DFT results

According to GGA-PBEsol, PbGeSeO6 [P312] (+0.75% uniaxial strain along [0001]) has a cell volume per atom of 12.9 Å³/atom.
According to HSE, kesterite Ag2S4SiZn (-1.5% (001) biaxial strain) has a calculated minimum direct band gap of 3.014 eV, an E_strain of 2.695 meV/atom and a mean in-plane stress (negative in compression) of -1.037 GPa. As measured, unstrained Ag2S4SiZn (Pc) has an optical gap of 3.28 eV (at an unstated temperature, by diffuse reflectance spectroscopy).
At the MS-B86bl level, Pb4Si3 [R3m, rhombohedral] (remark: doubtful: it includes the strain energy of another functional's geometry) shows a ΔE_f of 0.45 eV atom⁻¹.
At the r²SCAN level, CdHg2Zn2S5 [R3m] (at 2 GPa) shows a cell volume per atom of 22.5 Å³/atom.
According to GFN1-xTB (tight binding), C5Si4Ta [P3m1, trigonal] has a cell volume per atom of 11.8 Å³/atom.
According to r²SCAN, AlAuMg2Te4 [I-42m, tetragonal] has a harmonic mean of the directional hole effective masses of 0.439 m_0, a G_H of 16.23 GPa, an isotropic Young's modulus in the Voigt–Reuss–Hill (VRH) scheme of 43.50 GPa, an elastic stiffness constant C11 of 58.90 GPa and an elastic stiffness constant C12 of 39.06 GPa.
According to PET-OMAD-S (machine-learned potential), In5Al3As5Sb3 [R3m] has a cell volume per atom of 28.4 Å³/atom.
At the PBEsol+DMFT level, hexagonal Laves phase Co3GeMn2 shows a largest long-lived d-shell local moment in the paramagnetic state of 3.618 Bohr magnetons and a max. instantaneous d moment of 3.761 Bohr magnetons.
According to HSE, Nb2O9Pb3Zr [P-3m1, trigonal] has a cell volume per atom of 13.6 Å³/atom.
According to Stillinger-Weber (force field), Cd2SSe3Te6Zn8 [Pm, monoclinic] has a bulk modulus of 66 GPa.
At the r²SCAN level, Co2Ni3Al3 [P4/mmm] shows a softest optical mode frequency at q = 0 (negative if unstable) of 120.7 cm⁻¹.
At the MACE-MPA-0 (machine-learned potential) level, Al2Bi2Ca [P63/mmc, hexagonal] (keeping the CaIn2Bi2 lattice) shows a G_H of 12.77 GPa, an isotropic Young's modulus in the Voigt–Reuss–Hill (VRH) scheme of 31.62 GPa, an elastic stiffness constant C11 of 37.90 GPa, an elastic stiffness constant C12 of 11.28 GPa, an elastic stiffness constant C13 of 11.27 GPa and an elastic stiffness constant C33 of 37.85 GPa.
According to r²SCAN+D3(BJ), HfTaNb2S8 [C2/m] (+1% biaxial strain in the (100) plane) has a longest S bond length in the first coordination shell of 2.559 Å and a strain along the (100) plane normal of -0.496 %.
At the HSE level, Au2Cu3Ga2Ni [Amm2, orthorhombic] shows a cell volume per atom of 14.0 Å³/atom.
According to GGA-PBEsol, NbO4Zr [Pmmm, orthorhombic] has a cell volume per atom of 12.2 Å³/atom.
At the HSE level, V2Al [Fmmm] shows a bulk modulus of 173 GPa.